DFT results

r2SCAN gives B$_8$Rh$_{18}$VZn$_{10}$ [P4/mbm, #127] an incompressibility of 219 GPa. r2SCAN gives CdCuF$_4$ [I4/mcm, #140] a V/N of 12.2 A^3/atom. Measurements on it find a volume of 12.21 Å³/atom (293 K, diffraction). r2SCAN gives B$_2$Fe$_5$P [I4/mcm, #140] an incompressibility of 207 GPa. the study of adsorption in HSE06+D4 (starting from r2SCAN's structures) predicts that pyrochlore LHO(110) surface has an energy of adsorption of OH from the D4-corrected HSE06 hybrid functional of -1.09 eV. r2SCAN gives PtSnTb [P$\bar{6}$2m, #189] (remark: 4f moments left out) a net magnetization of 0.00 μ_B/atom. r2SCAN predicts that C$_2$TaTi [R$\bar{3}$m, #166] has an incompressibility of 298 GPa. r2SCAN predicts that B$_2$Ni$_5$Zr [Immm, #71] has an E$_f$ of -0.46 eV per atom. r2SCAN gives Co$_2$Fe$_3$(112) surface [I4/mmm, #139] a specific surface energy of 2.88 J m-2.